{"compound": "hafnium molybdenum nitride Hf3Mo2N5", "space_group": "#71", "method": "PBE", "V/N [Å^3/atom]": 11.1}
{"compound": "strontium titanium hafnium oxide SrTi2HfO6", "space_group": "#123", "method": "PBEsol", "density of states within about 0.2 eV of the Fermi energy [states/eV per atom]": 0.452}
{"compound": "Co2NiCu", "space_group": "Pmm2", "method": "PBEsol", "longest center-to-vertex distance in the Ni coordination polyhedron [Å]": 2.474}
{"compound": "w-BN", "method": "PBEsol", "minimum optical phonon frequency ω_min at the Γ point (imaginary modes negative) [1/cm]": 469.6}
{"compound": "Ag7Cu5Sn3Sb", "space_group": "Pmm2", "method": "SevenNet-l3i5 (machine-learned potential)", "isotropic shear modulus μ (Hill approximation) [GPa]": 12.04, "Young's modulus E in the Hill approximation [GPa]": 34.49, "Poisson's ratio (Hill)": 0.432, "longitudinal sound speed in the polycrystalline material [km/s]": 3.332, "aggregate shear-wave velocity VS [km/s]": 1.149, "Debye temperature ΘD from the average sound velocity [K]": 149.4}
{"compound": "ordered Mg0.5Zn0.5O", "space_group": "#166", "system": "+4.5% axial strain in the [0001] direction", "method": "PBE", "εs": 22.1}
{"compound": "Ba2CrMnO6", "space_group": "P-3m1", "system": "+2% biaxial strain in the (0001) plane", "method": "PBE", "density of states within about 0.2 eV of the Fermi energy [states/eV per atom]": 0.470, "spin polarization near EF [%]": 79.16, "maximum spin magnetic moment on a single atom [Bohr magnetons]": 2.229, "elastic strain energy [meV per atom]": 6.158, "mean in-plane stress (negative in compression) [GPa]": 3.603}
{"compound": "ordered Hf0.5Ti0.5N", "space_group": "#164", "method": "revPBE", "remark": "doubtful: it includes the strain energy of another functional's geometry", "formation enthalpy [eV per atom]": -1.45}
{"compound": "magnesium mercury nitride MgHg2N2", "space_group": "#164", "method": "PET-OMAD-S (machine-learned potential)", "V/N [Å^3/atom]": 13.9}
{"compound": "ordered Sc0.5In0.5N", "space_group": "#166", "system": "-3% axial strain in the [0001] direction", "method": "PBEsol", "remark": "without LO-TO splitting", "highest phonon wavenumber at q = 0 (without LO–TO splitting) [1/cm]": 591}
{"compound": "Ti3GeO8", "space_group": "Cm", "system": "-3% biaxial strain in the (100) plane", "method": "rigid-ion Morse (force field)", "elastic strain energy [meV per atom]": 20.64, "mean in-plane stress (negative in compression) [GPa]": -9.728}
{"compound": "cesium chromium oxide Cs6Cr2O7", "space_group": "#14", "method": "r²SCAN", "calculated gap between occupied and unoccupied bands at the sampled k-points (may overestimate the band gap, reported as 0 below 0.1 eV) [eV]": 1.59}
{"compound": "CsCl-type InSe", "space_group": "Pm-3m", "method": "PBE", "remark": "doubtful", "density of states within about 0.2 eV of the Fermi energy [states/eV per atom]": 0.428}
{"compound": "zinc blende AlN", "expt.": "AlN (P63mc): volume 10.43 Å³/atom (diffraction)", "method": "PBEsol", "V/N [Å^3/atom]": 10.5}
{"compound": "ordered In0.5Ga0.5Sb", "space_group": "#8", "system": "ordered variant in Cm", "method": "PBEsol", "V/N [Å^3/atom]": 31.6}
{"compound": "intermetallic Mn3Ni3Sn2", "space_group": "#38", "system": "-2.4% (001) biaxial strain", "method": "SevenNet-l3i5 (machine-learned potential)", "V/N [Å^3/atom]": 13.4}
{"compound": "ordered Al0.75In0.25N", "space_group": "#139", "method": "PBEsol", "stiffness matrix element C33 [GPa]": 415.4, "stiffness matrix element C44 [GPa]": 221.2, "Poisson's ratio (Hill)": 0.213, "longitudinal sound speed in the polycrystalline material [km/s]": 9.118, "aggregate shear-wave velocity VS [km/s]": 5.505, "Debye temperature ΘD from the average sound velocity [K]": 854.9}
{"compound": "palladium indium arsenide Pd5InAs", "space_group": "#123", "system": "+1.5% (001) biaxial strain", "method": "PBEsol", "(001) out-of-plane strain [%]": -1.546}
{"compound": "KAgH2O2", "space_group": "Pm", "method": "PBE+D3(BJ)", "remark": "doubtful: it relaxed to a cell whose proportions differ from the given one's by over 8%", "electron effective mass [m_e]": 0.46}
{"compound": "Cd3F2Br4", "space_group": "#139", "system": "under biaxial strain of +2.4% in the (001) plane, other dimensions fixed", "method": "PBEsol", "elastic strain energy [meV per atom]": 6.695, "mean in-plane stress (negative in compression) [GPa]": 1.418}
{"compound": "cesium copper chloride CsCu2Cl3", "space_group": "#63", "system": "+0.8% (001) biaxial strain", "expt.": "unstrained CsCu2Cl3 (Cmcm): volume 26.32 Å³/atom (diffraction)", "method": "r²SCAN", "V/N [Å^3/atom]": 26.5}
{"compound": "M'-TaYO4", "space_group": "#13", "system": "under biaxial strain of +3% in the (100) plane, other dimensions fixed", "expt.": "TaYO4 (P2/c): optical gap 5.1 eV (at an unstated temperature, from absorption and luminescence, on a powder)", "method": "PBE", "calculated electronic band gap [eV]": 4.10}
{"compound": "WSe2", "system": "sheet, +1% biaxial strain in its plane", "method": "SevenNet-l3i5 (machine-learned potential)", "remark": "without LO-TO splitting", "highest phonon wavenumber at q = 0 (without LO–TO splitting) [1/cm]": 290}
{"compound": "Hg3MgS3Se", "space_group": "#6", "method": "revPBE", "remark": "doubtful: the gap is so narrow that the bands may be inverted", "directionally averaged hole effective mass (harmonic mean) [m_e]": 0.127}